Calculated properties

Formula & Space group & Case & Functional & Remark & Net magnetic moment [μB/atom] & experiment \\
\hline
ScFeSb & P63mc & spins alternating (11-20) planes & SOGGA & - & 0.00 & - \\
CoPd4In3 & P2/m & -0.8% biaxial strain in the (001) plane & DFT-r2SCAN & - & 0.00 & - \\
AgSmS2 & #166 & - & PBEsol+U & - & 1.30 & - \\
GdScCu4 & #58 & - & DFT-r2SCAN & - & 1.23 & - \\
UPtGe & #189 & - & BLYP+SOC & - & 0.66 & - \\
Ni12AlAgCu2 & #2 & +3% biaxial strain in the (010) plane, other dimensions held & DFT-r2SCAN & - & 0.44 & - \\
Cs4CrSnBr12 & R-3m & - & r2SCAN+rVV10 & - & 0.15 & - \\
RhMn & #221 & - & WC & not the ground state & 0.00 & - \\
BaNiO2 & #152 & on the lattice of BaZnO2 & DFT-HSE06 & - & 0.50 & - \\
NaCrTe2 & P-3m1 & - & HISS & - & 0.75 & saturation moment per atom = 0.65 μB (single crystal, in a saturating field, 2 K, SQUID magnetometry) \\
AlB2-type CrB2 & - & - & PBEsol+SOC & - & 0.22 & - \\
Mo2IrO6 & P-3m1 & at 10 GPa & OFR2 & not the ground state & 0.42 & - \\
MnAl & Pm-3m & +0.75% uniaxial strain along [111] & DFT-r2SCAN & - & 1.59 & - \\
FePt2Zn & #123 & +1.2% biaxial strain in the (001) plane & DFT-r2SCAN & - & 0.93 & - \\
CrZn3 & #139 & spins ferromagnetic & DFT-PBEsol & - & 0.65 & - \\
RuPtCoAl3 & #99 & - & DFT-r2SCAN & - & 0.07 & - \\